Compound, Symmetry, Theory, Atomic volume [Å³/atom], observed
Mg5O4Te, P4/nmm, r²SCAN+rVV10, 13.5, -
WMoF6, #123, HSE06, 17.1, -
RbMnSb, #129, PBE, 31.8, volume = 31.60 Å³/atom (diffraction)
Na2Pd3Se4, #71, r2SCAN, 21.3, -
CoCO3, R-3c, r²SCAN+rVV10, 9.1, volume = 9.37 Å³/atom (diffraction)
CoRuP, #189, r²SCAN+rVV10, 11.5, -
RhPd8As, #12, PBE, 15.3, -
URhB4, #55, r2SCAN, 10.3, -
Cu6I5Cl, #156, r²SCAN+rVV10, 25.0, -
MoO2, #12, r²SCAN+U, 12.4, MoO2 (P21/c): volume = 10.96 Å³/atom (diffraction)
Ca2ZrN2, P-3m1, r²SCAN+rVV10, 17.2, -
SrCoCuP2, #129, r2SCAN, 17.0, -
MnCl2·H2O, Pnma, r²SCAN+rVV10, 15.4, "volume = 16.02 Å³/atom (298 K, diffraction)"
SCl3F3, #82, r²SCAN+D4, 24.9, -
Mn3Fe2WO9, P63cm, r2SCAN, 10.8, -
Rb4CdV5O15Cl, #75, r2SCAN, 17.9, volume = 17.76 Å³/atom (diffraction)